DFT results

Calculations on Cl-site Br (BrCl) (4-fold site) in RbAuCl4 (rubidium tetrachloroaurate) (space group C2/c) (1/24 substitution) with M08-SO yield a theoretical largest gap near EF of 5.947 eV and a theoretical energy gap between occupied and unoccupied states of 5.947 eV. Measurements on undoped RbAuCl4 (layered ABX4 type, monoclinic, C2/c) find an optical gap of 2.37 eV (powder absorption spectroscopy).

Calculations on neutral antisite Mg on the Si sublattice (MgSi) in MgAg2SiS4 (space group I-42m) (32 atoms/cell) with r2SCAN+D4 (remark: doubtful: the moment doesn't fit the electron count, so bands are partly filled on this k-mesh) yield a theoretical largest gap near EF of 1.842 eV and a theoretical energy gap between occupied and unoccupied states of 0.000 eV.

With GGA-PBEsol, we obtain for ordered Cd0.75Zn0.25Se0.75Te0.25 (space group Pmm2) a theoretical largest gap near EF of 0.408 eV and a theoretical energy gap between occupied and unoccupied states of 0.408 eV.

Calculations on a neutral missing Cu atom (VCu) in Li3CuCl4 (space group R3m) (32 atoms/cell) with HSE (remark: doubtful: a hybrid seldom loses a moment, so this one has probably kept a false state from its start) yield a theoretical largest gap near EF of 4.581 eV, a theoretical energy gap between occupied and unoccupied states of 0.000 eV, a total spin moment per cell of 0.000 μB and a largest on-site spin moment of 0.000 μB.

Calculations on a neutral P vacancy (site 3 of 3) in Mg5P8 (space group C2/m) (26-atom cell) with HSE yield a theoretical largest gap near EF of 1.285 eV and a theoretical energy gap between occupied and unoccupied states of 0.000 eV.

With HSE, we obtain for Ge-site Si (SiGe) in Ga2GeS (space group I-42d) (1/8 substitution) a theoretical largest gap near EF of 1.659 eV and a theoretical energy gap between occupied and unoccupied states of 1.659 eV.

Calculations on Cu-site Pt (PtCu) in CsCu3O2 (space group P-3m1) (16.7% Pt doping) with HSE (remark: doubtful: a missing or small moment may come from starting with too little spin, or none) yield a theoretical largest gap near EF of 1.492 eV and a theoretical energy gap between occupied and unoccupied states of 0.000 eV.

Calculations on neutral antisite Cd on the Pb sublattice (CdPb) (site 1 of 3) in Pb6CdTe7 (space group I4/mmm) (28 atoms/cell) with HSE yield a theoretical largest gap near EF of 0.704 eV and a theoretical energy gap between occupied and unoccupied states of 0.704 eV.

Calculations on PbTe2 (space group Pa-3) with DSH yield a theoretical largest gap near EF of 0.658 eV and a theoretical energy gap between occupied and unoccupied states of 0.658 eV.

With evGW@r2SCAN, we obtain for anorpiment (As2S3) (space group P-1) a theoretical largest gap near EF of 2.938 eV and a theoretical energy gap between occupied and unoccupied states of 2.938 eV. Measurements on As2S3 (monoclinic alpha (orpiment), P21/c) find a band gap of 2.7 eV (optical absorption).

Calculations on a neutral native Cl interstitial (Cl_i) in Cs2SnCl4Br2 (space group I4/mmm) (36 atoms/cell) with DD-r2SCANH yield a theoretical largest gap near EF of 4.015 eV, a theoretical energy gap between occupied and unoccupied states of 4.015 eV, a total spin moment per cell of 1 μB and a largest on-site spin moment of 0.529 μB.

With TASK, we obtain for Cd-site Bi (BiCd) in AgCd2AlO4 (space group I-42m) (1/8 substitution) a theoretical largest gap near EF of 1.590 eV and a theoretical energy gap between occupied and unoccupied states of 0.000 eV.

With WC, we obtain for B5PAs3Sb (space group R3m) a theoretical largest gap near EF of 0.429 eV and a theoretical energy gap between occupied and unoccupied states of 0.429 eV.

With LDA, we obtain for Sb substituting for Si (site 2 of 2) in LuSi2NbO8 (space group I-4) (1 in 8) a theoretical largest gap near EF of 2.405 eV and a theoretical energy gap between occupied and unoccupied states of 0.000 eV.

With RS-DDH, we obtain for Sc-site Zr (ZrSc) in Lu2ScAlO6 (space group R3) (1/4 substitution) a theoretical largest gap near EF of 4.120 eV, a theoretical energy gap between occupied and unoccupied states of 2.363 eV, a total spin moment per cell of 1 μB and a largest on-site spin moment of 0.161 μB.

With DD-r2SCANH, we obtain for MoSTe (space group Pnma) a theoretical largest gap near EF of 1.234 eV and a theoretical energy gap between occupied and unoccupied states of 1.234 eV.